{"compound": "AlSn", "space_group": "Pm-3m", "method": "PBE", "mass density [g cm⁻³]": 5.318, "mean nearest-neighbour distance [Å]": 3.092, "cell length a [Å]": 3.570, "minimum nearest-neighbour distance for Sn [Å]": 3.092}
{"compound": "sodium metatantalate (NaTaO3)", "space_group": "R3c, rhombohedral", "method": "r2SCAN", "atomic volume [Å3/atom]": 11.8, "measured": "NaTaO3 (Pnma): volume 12.54 Å³/atom (diffraction)"}
{"compound": "TaNbN2", "space_group": "P4/mmm, tetragonal", "method": "PBEsol", "formation enthalpy [eV atom⁻¹]": -1.14}
{"compound": "SnMgSTe", "space_group": "R3m, rhombohedral", "system": "-1.5% biaxial strain parallel to (0001), zero out-of-plane strain", "method": "r2SCAN+rVV10", "E_strained − E_unstrained [meV/atom]": 4.269, "average in-plane normal stress (+ tensile, − compressive) [GPa]": -1.832}